Calculated properties

Within r²SCAN, Y2Ru2O7 (Fd-3m) is found to have an E(lowest collinear) − E(spin spiral) of 0.0 meV per magnetic atom, a spin rotation per unit length along the spiral propagation direction of 0 ° per nm and a spin-spiral turn angle between the closest neighbors that turn, measured from collinear alignment of 0.00 deg.
Within r2SCAN+U, tetragonal V2O(PO4) is found to have a computed band gap of 0.00 eV. In experiments on V2O(PO4) (C2/c), the band gap is 0.48 eV (thermal activation of resistivity).
A (210)-oriented surface of Au2 Hf4 Pt1 Si1 (Amm2) was studied in r²SCAN, where its workfunction equals 4.30 eV.
SrLa2CuO5 (C2/m) was studied in r²SCAN, where its computed Eg (direct) equals 1.10 eV.
Within r2SCAN+U, Cu3 Na3 O4 (C2/m) is found to have a formation energy per atom of -1.14 eV/atom.
Within r2SCAN+rVV10, K2 Mn1 Te2 (Ibam) is found to have a bulk modulus B of 21 GPa.
Within r²SCAN, N2 W1 Zn1 (P63/mmc) is found to have a computed band gap of 0.76 eV.
AgMg2(PO4)2 (P21/c) was studied in r²SCAN, where its shear modulus G equals 45 GPa and its elastic modulus (E) equals 116 GPa.
Within diffusion Monte Carlo on cohesion (with LDA's fixed nodes, against r2SCAN), zincblende MgSe is found to have a ΔE_coh (DMC − DFT) of -0.04 eV/atom.
Co4ZnGa3 (Im-3m) was studied in r²SCAN, where its E(lowest collinear) − E(spin spiral) equals 0.0 meV per magnetic atom, its spin rotation per unit length along the spiral propagation direction equals 0 ° per nm and its spin-spiral turn angle between the closest neighbors that turn, measured from collinear alignment equals 0.00 deg.
F15 N1 O22 S5 Zr6 (P1) was studied in r²SCAN, where its bulk modulus B equals 18 GPa.
Ba3 La2 Sb4 (P63/mcm) was studied in r²SCAN (remark: the magnetic order is undecided), where its magnetic moment equals 0.08 μ_B/atom.
Within r²SCAN, Mg2 N4 Si1 Zn2 (P63cm) is found to have a formation energy per atom of -0.75 eV/atom.
Within r2SCAN+rVV10, Bi3 Ca1 Li3 Sr2 (P63/mcm) is found to have a volume per atom of 28.0 Å^3/atom.
Within r²SCAN, a (20-25)-oriented surface of Co3 Mn2 (R-3m) is found to have a γ_surf of 2.37 J m⁻².
Within r²SCAN, Mg1 Pt1 Sn2 (I4/mmm) is found to have a crystal density of 8.03 g/cc, a decomposition energy (negative if stable) of 255 meV/atom, an E_coh per atom of 3.77 eV/atom and a total DOS at the Fermi energy of 0.42 per eV per atom.
O2 Sr1 (I4/mmm) was studied in the learned potential PET-MAD, at its own relaxed structure and not DFT's, where its volume V after geometry optimisation with a machine-learned force field equals 13.97 Å^3/atom, its formation energy ΔEf with structures relaxed and evaluated by a machine-learned interatomic potential equals -2.108 eV/atom and its ML-potential decomposition energy (negative if stable, all structures relaxed with the same potential) equals 5 meV/atom. Experimentally, it has a volume of 13.76 Å³/atom (diffraction) and a formation enthalpy of -153.6 kcal/mol (298 K).
Ag1 Au5 Se3 (Imma) was studied in r2SCAN+rVV10, where its volume per atom equals 21.2 Å^3/atom.
A (100)-oriented surface of C3 Sc4 (I-43d) was studied in r2SCAN+rVV10, where its γ_surf equals 2.10 J m⁻².
Li7 P1 S2 (R-3) was studied in HSE06, where its computed Eg (direct) equals 1.58 eV.
Co2AlS4 (Fd-3m) was studied in GGA-PBEsol, where its volume per atom equals 15.2 Å^3/atom.
Ga2 Se2 Te1 (I41md) was studied in r2SCAN+rVV10, where its formation energy per atom equals -0.59 eV/atom.
B1 In1 (P-1) was studied in r²SCAN, where its formation energy per atom equals 0.04 eV/atom.
Bi2 Co1 O5 (P1) was studied in r2SCAN+U+rVV10, where its crystal density equals 8.92 g/cc, its decomposition energy (negative if stable) equals 39 meV/atom and its total DOS at the Fermi energy equals 0.21 per eV per atom.